DFT results

SevenNet-l3i5 (machine-learned potential) run on Sc5MnPd4 (P4/mmm) finished: bulk modulus = 107 GPa
DFT-HSE06 run on B6NP5 (Pmm2), +1.5% biaxial strain in the (001) plane finished: calculated band gap = 1.64 eV
LAK run on barium orthosilicate (Ba2SiO4) (P21/m) finished: volume = 18.2 Å³ per atom; vs lab value: Ba2SiO4 (Pnma): volume 15.84 Å³/atom (diffraction)
MS-B86bl run on Sc3AsSeS (Imm2) finished: density of states within about 0.2 eV of the Fermi level = 0.451 states/eV per atom
GFN1-xTB (tight binding) run on Si2C3 (Imma) finished: density of states within about 0.2 eV of the Fermi level = 0.198 states/eV per atom
AM05 run on MgZr3N (Pm-3m) finished: formation energy = -0.78 eV per atom
r²SCAN+D3(BJ) run on C4H16Cl6N2Pt (Immm), at 4 GPa (remark: doubtful) finished: hole mass (harmonic mean over directions) = 3.602 m_e
r²SCAN+D3(BJ) run on VSeS (Pm) finished: volume = 18.8 Å³ per atom
DFT-PBEsol run on ScGaN2 (P3m1), at a pressure of 1.5 GPa finished: calculated band gap = 2.19 eV
DFT-r2SCAN run on FrKNaP (P-3m1) (remark: doubtful) finished: hole mass (harmonic mean over directions) = 1.298 m_e
EAM (force field) run on Co5Mo3 (P4/mmm) (remark: not the ground state; doubtful: it relaxed to a cell whose proportions differ from the given one's by over 8%) finished: volume = 13.1 Å³ per atom
DFT-r2SCAN run on CoTi2Te4 (C2/m) finished: bulk modulus = 70 GPa
DFT-PBEsol run on Ba2BiTaO6 (C2/m) finished: density = 8.131 g/cm³, mean distance to the nearest neighbour = 2.161 Å, lattice constant a = 10.39 Å, lattice constant b = 6.010 Å, lattice constant c = 6.089 Å, β of the conventional cell = 125.2 °
GFN1-xTB (tight binding) run on In4Ga2AlP7 (R3m), +1% axial strain in the [1-100] direction finished: energy relative to the unstrained cell = 0.589 meV/atom, uniaxial stress, positive in tension = 0.799 GPa
DFT (LDA) run on Zn2Si2As3Sb (C2) finished: calculated smallest direct gap = 0.697 eV
DFT-PBEsol run on Zr2Ti3Ge4 (P21/c), at 4 GPa finished: density of states within about 0.4 eV of the Fermi level = 0.595 states/eV per atom
MS0 run on Hg2GeTe4 (I-42m) finished: median energy of the optical transitions = 2.878 eV
DFT-HSE06 run on RbNaZnSe2 (C2/c) finished: mean distance from the Se site to its 2 nearest neighbours = 2.512 Å
SevenNet-l3i5 (machine-learned potential) run on Sr2CrO3H (Immm) (remark: not the ground state) finished: bulk modulus = 98 GPa
PET-MAD-S 1.6 (machine-learned potential) run on Ir4Mg3Si (I4/mmm) finished: volume = 14.0 Å³ per atom
DFT-r2SCAN run on fluorite calcium fluoride, +1.5% biaxial strain parallel to (110) finished: electron effective mass = 0.56 electron masses
HSE06+D3 run on WMoS4 (P-6m2), P-6m2 configuration, 50% heteroatomic pairs finished: calculated band gap = 1.55 eV; vs lab value: WMoS4 (alloy, P63/mmc): band gap 1.4 eV (photoluminescence at ambient conditions)
DFT-r2SCAN run on orthorhombic BaCu2Se2, +3% biaxial strain parallel to (001) finished: longest distance from Ba to its first shell of neighbours = 3.729 Å, strain normal to the (001) plane = -2.175 %
DFT-PBEsol run on Sr2TiRuO6 (Fm-3m) finished: volume = 11.8 Å³ per atom